{"compound": "Fe3NiP4O16", "space_group": "Pm", "method": "PBE+U", "volume per atom [Å³ per atom]": 11.8}
{"compound": "Sc2Pt8GaSb", "space_group": "R3m", "system": "at 12 GPa", "method": "PBE", "density of states within about 0.4 eV of the Fermi energy [states/eV per atom]": 0.452}
{"compound": "ordered Zn0.5Cd0.5Se0.5Te0.5", "space_group": "Pmm2", "method": "PET-OMat-S (machine-learned potential)", "volume per atom [Å³ per atom]": 29.7}
{"compound": "fluorite-type PtAl2", "space_group": "Fm-3m", "method": "PBE", "formation energy from the elements [eV/atom]": -0.87, "lab value": "formation enthalpy -252 kJ/mol (quoted from the de Boer and Pretorius compilations)"}